DFT results

Al3Co4Mn (Pmmm, orthorhombic) by DFT-r2SCAN (remark: the magnetic order is undecided) -> maximum magnetic moment on an individual atom 3.23 μ_B, saturation magnetization 0.59 T, abs((N_↑ − N_↓)/(N_↑ + N_↓)) at E_F 41 %, energy by which FM order is favored over the best competing order 2 meV per magnetic atom
palladium(II) metaarsenate (P-31m, trigonal) by DFT-r2SCAN -> maximum magnetic moment on an individual atom 1.36 μ_B, saturation magnetization 0.00 T, energy by which FM order is favored over the best competing order -49 meV per magnetic atom [experiment: ordered moment = 1.92 μB (for Pd, 5 K, neutron powder diffraction)]
FeTa2B2 (P4/mbm, tetragonal) by DFT-r2SCAN -> maximum magnetic moment on an individual atom 2.19 μ_B, saturation magnetization 0.00 T, abs((N_↑ − N_↓)/(N_↑ + N_↓)) at E_F 0.00 %, energy by which FM order is favored over the best competing order -52 meV per magnetic atom
Y2V2O7 (Fd-3m) by r²SCAN+rVV10 -> maximum magnetic moment on an individual atom 0.83 μ_B, saturation magnetization 0.19 T, abs((N_↑ − N_↓)/(N_↑ + N_↓)) at E_F 100 %, energy by which FM order is favored over the best competing order 9 meV per magnetic atom
Be2Mn (P63/mmc, hexagonal) by DFT-r2SCAN -> maximum magnetic moment on an individual atom 3.08 μ_B, saturation magnetization 0.00 T, abs((N_↑ − N_↓)/(N_↑ + N_↓)) at E_F 0.00 %, energy by which FM order is favored over the best competing order -226 meV per magnetic atom
OsInBa2O6 (Fm-3m, cubic) by DFT-HSE06 -> maximum magnetic moment on an individual atom 1.42 μ_B, saturation magnetization 0.00 T, energy by which FM order is favored over the best competing order -22 meV per magnetic atom
Sr2Cu3O5 (Cmmm) by DFT-r2SCAN -> maximum magnetic moment on an individual atom 0.50 μ_B, saturation magnetization 0.00 T
K2CoPt2S4 (Fmmm) by DFT-HSE06 (remark: the magnetic order is undecided) -> maximum magnetic moment on an individual atom 1.06 μ_B, saturation magnetization 0.00 T, energy by which FM order is favored over the best competing order -1 meV per magnetic atom
Ga4Co3Fe (Im-3m, cubic) by DFT-r2SCAN -> maximum magnetic moment on an individual atom 1.91 μ_B, saturation magnetization 0.13 T, abs((N_↑ − N_↓)/(N_↑ + N_↓)) at E_F 42 %
Co3ScB2 (P6/mmm, hexagonal) by DFT-r2SCAN -> maximum magnetic moment on an individual atom 0.55 μ_B, saturation magnetization 0.00 T, abs((N_↑ − N_↓)/(N_↑ + N_↓)) at E_F 0.00 %, energy by which FM order is favored over the best competing order -13 meV per magnetic atom
TiNaF4 (Pbcn, orthorhombic) by r²SCAN+U+rVV10 -> maximum magnetic moment on an individual atom 0.69 μ_B, saturation magnetization 0.00 T, energy by which FM order is favored over the best competing order -6 meV per magnetic atom
GdH2 (Fm-3m) by DFT-r2SCAN -> maximum magnetic moment on an individual atom 6.93 μ_B, saturation magnetization 0.00 T, abs((N_↑ − N_↓)/(N_↑ + N_↓)) at E_F 0.00 %, energy by which FM order is favored over the best competing order -16 meV per magnetic atom